First-principles data

Task: estimate the DFT-LDA result for cubic perovskite TiBaO₃ ((001) biaxial strain, ε = -1.6%).
Answer: mean atomic volume 12.0 Å3/atom
Experimentally, unstrained TiBaO3 (Pm-3m) has a volume of 13.14 Å³/atom (298 K, diffraction).

Q: What does GGA-PBE give for bcc Bi?
A: The mean atomic volume is 31.5 Å3/atom.
When Bi (R-3m) is measured, the volume is 35.38 Å³/atom (diffraction).

Task: estimate the MEAM (force field) result for wurtzite AlN (space group P63mc).
Answer: mean atomic volume 10.4 Å3/atom
In the lab, it shows a volume of 10.43 Å³/atom (diffraction).

Q: What does r²SCAN give for NaAuC2N2 (space group R-3) (at 2.5 GPa)?
A: The mean atomic volume is 15.7 Å3/atom.